{"compound": "zirconium disulfide (ZrS₂)", "system": "2D sheet", "method": "LDA", "ionization potential [eV]": 6.49}
{"compound": "rock-salt LiBr", "space_group": "Fm-3m", "system": "Te substituting for Br, 1 in 16", "method": "PBEsol", "substitution energy [eV]": 3.49}
{"compound": "BeZnO2", "space_group": "P3m1", "system": "In substituting for Zn (site 2 of 3), 11.1% In", "method": "LDA", "computed widest gap near the Fermi level [eV]": 0.490, "computed gap between filled and empty levels [eV]": 0.000}
{"compound": "gamma-gallium selenide", "space_group": "R3m", "system": "2D sheet, 3-layer slab", "method": "r²SCAN+D3(BJ)", "hole mass (harmonic mean over directions) [m_e]": 2.718}
{"compound": "β-silicon nitride", "system": "O on the N site (site 1 of 2), sublattice concentration 1/16", "method": "r²SCAN+D4", "remark": "doubtful: it includes the strain energy of another functional's geometry", "substitution energy [eV]": 1.69}
{"compound": "β-germanium nitride", "method": "r²SCAN", "volume [Å³ per atom]": 12.3}
{"compound": "B2 cesium iodide", "system": "(110) slab, film thickness 16.5 Å", "method": "PBE", "electron affinity [eV]": 1.60, "lab value": "CsI (Pm-3m): electron affinity 0.1 eV"}
{"compound": "orthorhombic CrGaS₂Br₂", "space_group": "Pmm2", "system": "2D sheet, 2-layer slab", "method": "LDA", "ionization potential [eV]": 5.97}
{"compound": "trigonal Hf₃S₅Se", "space_group": "P3m1", "system": "Cl on the S site (site 1 of 5), sublattice concentration 1/20", "method": "r²SCAN+D3(BJ)", "lattice constant a [Å]": 3.631, "lattice constant c [Å]": 17.81, "mean distance from the doped site to its 3 nearest neighbours [Å]": 2.646, "change in volume per atom [%]": -0.281}
{"compound": "zinc-blende CdS", "space_group": "F-43m", "system": "(110) surface, 6.2 Å film", "method": "PBEsol", "ionization potential [eV]": 5.87, "lab value": "CdS (phase not stated): ionisation energy 6.7 eV (single crystal, (110) face, 1x1 surface)"}
{"compound": "cubic intermetallic FeNi", "space_group": "Pm3̄m", "method": "PBEsol", "volume [Å³ per atom]": 11.0, "lab value": "FeNi (P4/mmm): volume 11.49 Å³/atom (diffraction)"}
{"compound": "tetragonal Na₄MgTe₂Br₂", "space_group": "I4/mmm", "method": "r²SCAN", "remark": "doubtful: it includes the strain energy of another functional's geometry", "formation energy [eV per atom]": -1.31}